DFT results

| formula | space group | case | expt. | theory | remark | ω_max(Γ) [cm-1] |
|---|---|---|---|---|---|---|
| B₃N₂P | Imm2 | - | - | GFN1-xTB (tight binding) | without LO-TO splitting | 982 |
| GaAlN₂ | P3m1 | - | - | PET-OMat-S+D3(BJ) (machine-learned potential) | without LO-TO splitting | 706 |
| Nb₄CO₃ | Pmmm | - | - | SevenNet-0 (machine-learned potential) | without LO-TO splitting | 766 |
| SiO₂ | Pna2₁ | +1.6% uniaxial strain parallel to [001] | unstrained SiO2 (rutile (stishovite), P42/mnm): highest zone-centre phonon = 967 cm⁻¹ (Raman scattering) | MACE-MPA-0 (machine-learned potential) | without LO-TO splitting | 1162 |
| ilmenite-type LiTaO₃ | - | - | - | SevenNet-0+D3(BJ) (machine-learned potential) | without LO-TO splitting | 762 |
| BaTeO₄ | F4̄3m | - | - | GGA-PBEsol | without LO-TO splitting | 800 |
| Ga₄NP₃ | P4̄m2 | +6.75% [100]/[001] shear strain | - | GGA-PBE | without LO-TO splitting | 460 |
| PdMnS₂ | Pmm2 | - | - | PET-OMat-S (machine-learned potential) | not the ground state; without LO-TO splitting | 362 |
| Fe₂Co₃PtNi₂ | Pmmm | - | - | PET-OMat-S (machine-learned potential) | without LO-TO splitting | 258 |
| cubic Ag₂O | Pn3̄m | ε = +1.6% along [110], all other strain components zero | unstrained Ag2O (Pn-3m): highest zone-centre phonon = 540 cm⁻¹ (powder, 300 K, far-infrared absorption) | GGA-PBE | without LO-TO splitting | 503 |
| HfGeSi₂O₈ | I4̄m2 | - | - | GGA-PBE | without LO-TO splitting | 1030 |
| In | I4₁/amd | - | - | PET-OMAD-S (machine-learned potential) | without LO-TO splitting | 123 |